When BaSrNiWO6 [F-43m] is calculated with r2SCAN+U, the density is 7.32 g cm⁻³ and the decomposition energy (negative if stable) is 11 meV atom⁻¹.
We ran DFT (r2SCAN) on v_Fe⁰ in η-Fe5Si3 (iron-rich environment) and found that its energy of formation is 1.12 eV.
When BaTe2 [I4/mcm] is calculated with derived from a search for surface states (r2SCAN+rVV10) (remark: may differ on a face or cut of like energy), the semilocal Eg(surface)/Eg(bulk) is 97 %.
We ran DFT (r2SCAN) on Cu2InGaTe4 [I-4] and found that its average volume per atom is 28.8 Å3/atom.
We ran the study of a magnetic slab (r2SCAN) on Mn2Co3Si [Cmmm] and found that its surface moment enhancement Δm of the element with the largest magnetic moment is 0.45 Bohr magnetons.
We ran r2SCAN+rVV10 on the (100) surface of NaTb3Se4 [Pm-3m] and found that its surface energy is 0.68 J/m2.
When AgCd2GaS4 (Pmn21) is measured, the volume is 23.30 Å³/atom (293 K, diffraction). We ran r2SCANh on AgCd2GaS4 [Pmn21] and found that its average volume per atom is 23.4 Å3/atom.
We ran DFT (r2SCAN) on LiBiMgO4 [Imma] and found that its net spin moment is 0.00 μB/atom.